Calculated properties

| Formula | Symmetry | Case | expt. | Functional | Remark | Highest-frequency Γ mode without LO–TO splitting [1/cm] |
|---|---|---|---|---|---|---|
| V2Co | I4/mcm, tetragonal | - | - | optB88-vdW | without LO-TO splitting | 368 |
| Cr6AlGe | Pm-3, cubic | at the lattice parameters of Mo6AlGe | - | HSE06 | without LO-TO splitting | 367 |
| AlNbO4 | Pnc2 | - | - | SevenNet-0 (machine-learned potential) | without LO-TO splitting | 828 |
| La2MnFeO6 | R-3, rhombohedral | - | - | PBEsol | without LO-TO splitting | 611 |
| NaGaO2 | I-42d | - | - | HISS | without LO-TO splitting | 785 |
| WTi3 | Cmmm, orthorhombic | - | - | PBEsol | without LO-TO splitting | 187 |
| GaGeTe | C2/m | +2.25% uniaxial strain along [100] | unstrained GaGeTe (alpha, trigonal layered, R-3m): highest zone-centre phonon 296 cm⁻¹ (300 K, Raman scattering) | r2SCAN+rVV10 | without LO-TO splitting | 294 |
| ordered V3W0.5Mo0.5 | Amm2, orthorhombic | - | - | PBEsol | without LO-TO splitting | 291 |
| FePtNi | I4mm, tetragonal | - | - | PBEsol | without LO-TO splitting | 285 |
| LiAg4F5 | I4/m, tetragonal | - | - | r2SCAN | without LO-TO splitting | 374 |
| Bi2Te2O7 | C2/m | -2% uniaxial strain along [100] | - | PBEsol | without LO-TO splitting | 681 |
| SnGe4Si | Imm2, orthorhombic | at 3 GPa | - | PBEsol | without LO-TO splitting | 378 |
| La5Nb2O12 | C2/m, monoclinic | - | - | r2SCAN | without LO-TO splitting | 709 |
| CsCaP | P4/nmm, tetragonal | -0.5% equibiaxial strain in (001) | - | PBEsol | without LO-TO splitting | 246 |
| In4AlP3Sb2 | Imm2, orthorhombic | at 4 GPa | - | SevenNet-0 (machine-learned potential) | without LO-TO splitting | 390 |
| BaGaInS4 | P4/nbm, tetragonal | - | - | SevenNet-0 (machine-learned potential) | without LO-TO splitting | 339 |